DFT results

Q: What does PBE give for a neutral oxygen vacancy (V$_\text{O}$) (site 5 of 6) in trigonal MgZn$_2$O$_3$ in P3m1 (36-atom cell)?
A: The mean outward NN displacement Δr around the defect is -0.072 Å and the largest atomic shift in the host crystal is 0.306 Å.

Task: estimate the PBE result for zirconium on the titanium site (Zr$_\text{Ti}$) (site 3 of 3) in orthorhombic TiCu in Amm2 (8.33% Zr).
Answer: lattice parameter along the a axis 4.481 Å, cell length b 2.773 Å, cell parameter along the c axis 14.37 Å, avg. dopant–NN distance (12 neighbors) 2.843 Å and volume change per atom 1.800 %

Task: estimate the PBE result for antimony on the bismuth site (Sb$_\text{Bi}$) in hexagonal BiPd in P6$_3$/mmc (25% Sb).
Answer: density of states N(E) averaged over approximately E$_F$ ± 0.4 eV 0.495 states/eV per atom

Task: estimate the r2SCAN result for the (11-20) surface of 3R-CaSi2 in R-3m (5.7 Å film).
Answer: computed energy gap 0.00 eV
When bulk CaSi2 (3-layer polytype, R-3m) is measured, the band gap is 0 eV (metallic, no gap).

Q: What does r2SCAN give for phosphorus on the nitrogen site (P$_\text{N}$) (site 4 of 4) in hexagonal ordered W$_{0.375}$Mo$_{0.625}$N in P-6m2 (4.17% P)?
A: The density of states N(E) averaged over approximately E$_F$ ± 0.4 eV is 0.388 states/eV per atom.

Q: What does PBEsol give for a (110)-oriented surface of cubic ordered Si$_{0.5}$Sn$_{0.5}$ in F-43m (12.7 Å film, hydrogen-capped)?
A: The conduction band minimum below the vacuum level is 3.56 eV.

Task: estimate the PW91 result for cadmium on the magnesium site (Cd$_\text{Mg}$) in trigonal ordered Mg$_{0.25}$Zn$_{0.75}$O in P3m1 (1 in 4) (remark: doubtful: it includes the strain energy of another functional's geometry).
Answer: substitutional energy 3.52 eV

Q: What does r2SCAN give for indium on the tin site (In$_\text{Sn}$) in NaCl-type tin(II) selenide (1 in 16) (remark: doubtful: it includes the strain energy of another functional's geometry)?
A: The substitutional energy is -0.09 eV.